Calculated properties

A nanosheet of Po<sub>3</sub>Bi<sub>2</sub> (two stacked monolayers, same orientation, polonium above deeper-lying polonium) was studied in HSE06+D3, where its ionization energy equals 4.90 eV.

Within PBEsol, YPdAsP in P4/nmm, no. 129 is found to have an elastic stiffness constant C<sub>33</sub> of 161.9 GPa, an elastic stiffness constant C<sub>44</sub> of 43.43 GPa, a maximum phonon frequency at Γ (simulation cell) of 261.7 cm^-1, a polycrystalline Poisson's ratio ν (Hill average) of 0.315, a speed of sound (longitudinal, polycrystalline) of 4.819 km s⁻¹ and a v<sub>t</sub> (polycrystal) of 2.505 km s⁻¹.

Within PBEsol, MoWIrPt5 in Cm (2 + 2 superlattice) is found to have an electronic DOS in a window of about ±0.4 eV centered on the Fermi energy of 0.805 states/eV per atom.

Within r2SCAN+D3(BJ), a nanosheet of InGaSSe<sub>2</sub> (parallel bilayer, Se-on-In stacking) is found to have an a of 3.878 Å, an avg. NN distance r<sub>NN</sub> of 2.429 Å, a vertical distance between the top and bottom atoms of 15.70 Å and a center-to-center interlayer distance of 9.437 Å.

BaLa<sub>2</sub>Fe in R3m, no. 160 was studied in HSE06, where its calculated band gap E<sub>g</sub> equals 0.00 eV.

Ba<sub>2</sub>LiCuAs<sub>2</sub> in C2/m, no. 12 (superlattice, 1/1 stacking) was studied in PBEsol, where its V/N equals 29.6 Å³/atom.

ordered Pd<sub>2</sub>AgAl<sub>0.5</sub>Ga<sub>0.5</sub> in Pmmm, no. 47 (superlattice, 1/1 stacking) was studied in PBEsol, where its electronic DOS in a window of about ±0.4 eV centered on the Fermi energy equals 0.291 states/eV per atom.

Within PET-OMat-S (machine-learned potential), AlB2-type MgB2 in P6/mmm is found to have a V/N of 9.6 Å³/atom. As measured, it has a volume of 9.68 Å³/atom (diffraction).

CaNiPdGeSi in P4/nmm (1 + 1 superlattice) was studied in MACE-MPA-0 (machine-learned potential), where its elastic stiffness constant C<sub>44</sub> equals 41.08 GPa, its maximum phonon frequency at Γ (simulation cell) equals 323.5 cm^-1, its polycrystalline Poisson's ratio ν (Hill average) equals 0.326, its speed of sound (longitudinal, polycrystalline) equals 4.807 km s⁻¹, its v<sub>t</sub> (polycrystal) equals 2.442 km s⁻¹ and its Debye temperature Θ<sub>D</sub> from the average sound velocity equals 316.4 K.

Co<sub>2</sub>FeAl in Fm-3m, no. 225 was studied in PBEsol+DMFT, where its largest paramagnetic-state d-shell local moment at long times equals 2.543 μB and its max. instantaneous d moment equals 2.761 μB.

Within r²SCAN, BaAuAs in P6<sub>3</sub>/mmc, no. 194 is found to have a V/N of 27.5 Å³/atom.

Within LDA, HfTiBr6 in P-31m (remark: doubtful: the k-mesh, or the interpolation on it, may be too coarse) is found to have a degree of spin polarisation around E<sub>F</sub> of 50.61 % and a highest spin moment of any atom of 0.528 μB.

Within MACE-MPA-0 (machine-learned potential), Cr4Mn6AlIn in P4/mmm (1 + 1 superlattice) is found to have a modulus of rigidity (Hill average) of 88.23 GPa, a Hill Young's modulus E<sub>H</sub> of 213.2 GPa, an elastic stiffness constant C<sub>11</sub> of 225.6 GPa, an elastic stiffness constant C<sub>12</sub> of 58.89 GPa, an elastic stiffness constant C<sub>13</sub> of 80.07 GPa and an elastic stiffness constant C<sub>33</sub> of 205.1 GPa.

Nb2V2CrMoAl2 in Pmn21 (2 + 2 superlattice) was studied in SevenNet-0 (machine-learned potential), where its ΔE<sub>f</sub> equals -0.21 eV atom⁻¹.

Sc<sub>2</sub>Co<sub>3</sub>Ir<sub>3</sub>B<sub>4</sub> in P6/mmm, no. 191 (superlattice, 2/2 stacking) was studied in mBEEF (remark: doubtful: it includes the strain energy of another functional's geometry), where its ΔE<sub>f</sub> equals -0.53 eV atom⁻¹.

Within AM05, Ti<sub>6</sub>GeSb in Amm2, no. 38 (superlattice, 1/1 stacking) is found to have a reflectance R at λ = 589 nm of 55.35 %, an index of refraction at 589 nm of 3.074, a 589 nm extinction coefficient of 3.308, an index of refraction at 193 nm of 1.557 and a 193 nm extinction coefficient of 2.440.